First-principles data

According to SevenNet-0 (machine-learned potential), a neutral Rh-on-Bi antisite defect in MgRh₂BiO₆ in #146 (40-atom cell, from the pure elements) has an energy of formation of 1.15 eV. At the r2SCAN level, Se on the Te site in MgPtTe in #216 (1 in 8) shows a mean density of states in a window of roughly ±0.4 eV centred on E_F of 0.158 states/eV per atom. At the N12 level, a neutral Mo vacancy in Ti4MoNi in P4/mmm (24-atom cell, from the pure elements) (remark: doubtful: it includes the strain energy of another functional's geometry) shows an energy of formation of 1.65 eV. At the LDA level, Br on the O site (site 1 of 3) in YCrO₄F in #12 (1 in 16) (remark: doubtful: it includes the strain energy of another functional's geometry) shows a substitutional energy of 2.34 eV. At the r2SCAN level, Cr on the Fe site (next to 8 Fe and 4 Ni) in MnFe₆Pt₂Ni in #99 (4.17% Cr) shows a mean density of states in a window of roughly ±0.4 eV centred on E_F of 0.737 states/eV per atom, a spin polarization ratio near the Fermi energy of -3.48 %, a net spin magnetic moment per cell of 79.55 Bohr magnetons and a maximum spin magnetic moment on a single atom of 3.173 Bohr magnetons. According to HSE06, Ni on the Co site (next to 4 Co and 8 Fe) in Fe₄Co₃Pd in #139 (1 in 12) (remark: doubtful: it includes the strain energy of another functional's geometry) has a substitutional energy of 0.80 eV. At the MS1 level, Pb on the In site in In₂MnZr₂S₆ in #12 (1 in 6) (remark: not the ground state; doubtful: it includes the strain energy of another functional's geometry) shows a substitutional energy of 0.65 eV. According to PBEsol, Ga on the Ge site in La₄Ge₂As in #122 (1 in 8) has a mean density of states in a window of roughly ±0.4 eV centred on E_F of 0.725 states/eV per atom. According to HSE06, lithium aluminum diselenide in #115 has a calculated bandgap energy of 3.26 eV. When LiAlSe2 (Pna21) is measured, the band gap is 3.6 eV (powder, optical band gap). At the PBEsol level, Cd on the Ag site in TiAg₂ in #191 (1 in 18) shows a substitutional energy of -0.24 eV. According to SevenNet-l3i5 (machine-learned potential), rutile hafnium(IV) oxide has a V/N of 12.7 Å3/atom. When HfO2 (P21/c) is measured, the volume is 11.53 Å³/atom (diffraction). According to r2SCAN, a neutral Se vacancy (3-fold site) in CaCr2Se4 in P2/m (28-atom cell) has an average nearest-neighbor outward relaxation at the defect site of 0.082 Å and a max. displacement of host atoms of 0.167 Å. At the HSE06 level, Pb on the Fe site (4-fold site) in Fe₅B₂Si in #69 (1 in 20) shows a mean density of states in a window of roughly ±0.4 eV centred on E_F of 0.276 states/eV per atom, a spin polarization ratio near the Fermi energy of -31.93 %, a net spin magnetic moment per cell of 49.31 Bohr magnetons and a maximum spin magnetic moment on a single atom of 2.941 Bohr magnetons. At the PBEsol level, Ta₂IrNi₈ in #12 shows a V/N of 11.9 Å3/atom. According to PET-OMAD-S (machine-learned potential), BaSr3Au6 in Amm2 has a ΔH_f of -0.66 eV per atom. At the HSE06 level, a (010)-oriented IrCo₅ surface in #8 (6.4 Å film) shows a mean density of states in a window of roughly ±0.2 eV centred on E_F of 0.249 states/eV per atom, a spin polarization ratio near the Fermi energy of -2.89 % and a maximum spin magnetic moment on a single atom of 2.160 Bohr magnetons.